Computed values

At the HSEsol level, TiReTe<sub>4</sub> [#187] (at p = 0.5 GPa) shows a magnetic moment per atom of 0.1 μB/atom.
At the DFT-PBEsol level, HfZrO4 [Pmmn] shows an average electron effective mass of 0.89 m_e.
At the SevenNet-0 (machine-learned potential) level, PbSi3Ge4 [Amm2] shows a softest optical mode frequency at q = 0 (negative if unstable) of 16.41 cm⁻¹.
According to DFT-PBEsol, ordered GeSe<sub>0.25</sub>S<sub>0.75</sub> [#221] has a volume of 20 Å³/atom.
According to SevenNet-0 (machine-learned potential), magnesium metasilicate [#44] has an E<sub>f</sub> of -2.6 eV atom⁻¹. Measurements on MgSiO3 (enstatite, Pbca) find a formation enthalpy of -3.2038 eV/atom (298.15 K).
At the DFT (LDA) level, alpha-moly disilicide [#139] shows a volume of 13 Å³/atom. In the lab, it shows a volume of 13.42 Å³/atom (diffraction).
According to DFT-PBE, La2FeScO6 [P4/mmm] (at 5 GPa) (remark: doubtful) has a largest local magnetic moment (spin contribution) of 2.028 μ_B.
According to PBE+U, Eu<sub>2</sub>Bi<sub>2</sub>O<sub>5</sub> [#14] has an E<sub>f</sub> of -2.3 eV atom⁻¹.